Compound, Space group, Case, experimental value, Method, Remark, Result
Mo3WTe8, Imm2, +2% biaxial strain in the (010) plane, -, r2SCAN+rVV10, -, theoretical energy band gap 0.64 eV
Ru3ZrC, #221, at 6 gigapascals, -, PBE+rVV10L, -, mean density of states in a window of roughly ±0.2 eV centred on E_F 0.294 states/eV per atom
Sr2HfTiO6, I4/m, -, -, DFT-PBE, doubtful, m_e* 0.79 m0
RbBr2F, P4/mmm, -, -, DFT-PBEsol, -, formation energy -1.47 eV per atom
Hf4SSe7, #8, "biaxial ε_∥ = -1.2%, (100) plane", -, PBE+D3(BJ), -, maximum distance from Se to its first-shell neighbors 2.673 Å; out-of-plane strain ε_⊥ for the (100) orientation 0.456 %
gamma-HMnO2, -, sheared by +0.75% between the [100] and [010] axes, -, DFT-r2SCAN, -, net spin moment 0.00 μ_B/atom
hafnium germanate, #119, -, -, CHGNet 0.3.0 (machine-learned potential), -, Voigt–Reuss–Hill shear modulus 30.51 GPa; VRH Young's modulus 86.75 GPa; c11 255.5 GPa; c12 141.4 GPa; c13 150.0 GPa; c33 268.9 GPa
perovskite gadolinium scandate, -, -, volume = 12.47 Å³/atom (diffraction), rigid-ion Morse (force field), -, average volume per atom 12.7 Å^3/atom